Compound  Symmetry  System  Method  Result  measured
chalcopyrite ZnSiAs2  -  -  G0W0 from r²SCAN, with spin-orbit coupling where it matters, averaged at 300 K, over all directions  mean electron mass by G0W0 0.357 mₑ  -
scheelite-type CaMoO4  I41/a  -  r2SCAN  lattice thermal conductivity along a at 300 K by the Boltzmann equation in r2SCAN 3.58 W/(m K); lattice thermal conductivity along b at 300 K by the Boltzmann equation in r2SCAN 3.58 W/(m K); lattice thermal conductivity along c at 300 K by the Boltzmann equation in r2SCAN 3.29 W/(m K); free path beyond which half of the heat is carried at 300 K by the Boltzmann equation in r2SCAN 12.4 nm; mean lattice thermal conductivity with one isotope of each element at 300 K by the Boltzmann equation in r2SCAN 3.52 W/(m K); share of the heat-carrying phonons' scattering that is by four-phonon collisions at 300 K by the Boltzmann equation in r2SCAN 5.9 %  thermal conductivity = 3.95 W/(m K) (in the basal plane, 295 K, quoted from Flournoy and Brixner 1965), thermal conductivity = 3.8 W/(m K) (tetragonal, along c, 300 K)
(0001) hexagonal NbGe2 surface  #180  -  r2SCAN  work function 4.30 eV  -
chalcopyrite MgSnP2  -  -  derived from AMSET without the carriers' screening of phonons (r²SCAN's bands fitted to HSE06's, with spin-orbit coupling), and from the phonons' Boltzmann equation (r²SCAN+rVV10)  peak figure of merit with holes at 600 K for the lattice scaled from 300 K 0.163  -
(20-1) monoclinic V5C2 surface  #15  -  r2SCAN  work function 4.32 eV  -
monoclinic Zr4AsTe5  #12  -  r²SCAN+rVV10  density 6.57 g/cm³; energy above competing phases 23 meV/atom; cohesive energy 5.06 eV/atom; states at Fermi level 0.37 per eV per atom  -
orthorhombic SnTe  #62  -  rev-vdW-DF2  volume 32.1 Å³/atom  SnTe (Fm-3m): volume = 31.11 Å³/atom (diffraction)
tetragonal GeMoO4  #109  temperature: 300, mass of: Ge, mass: 28.0  Boltzmann equation in r²SCAN, with Ge's mass set to 28  mean width of the phonons, as a share of their frequency, at 300 K by the Boltzmann equation in r2SCAN, with one element's mass changed 0.96 %; share of the lattice thermal conductivity that is tunnelling between modes at 300 K by the Boltzmann equation in r2SCAN, with one element's mass changed 1.87 %; share of the heat-carrying phonons' scattering that is by four-phonon collisions at 300 K by the Boltzmann equation in r2SCAN, with one element's mass changed 2.0 %; free path beyond which half of the heat is carried at 300 K by the Boltzmann equation in r2SCAN, with one element's mass changed 62.6 nm  -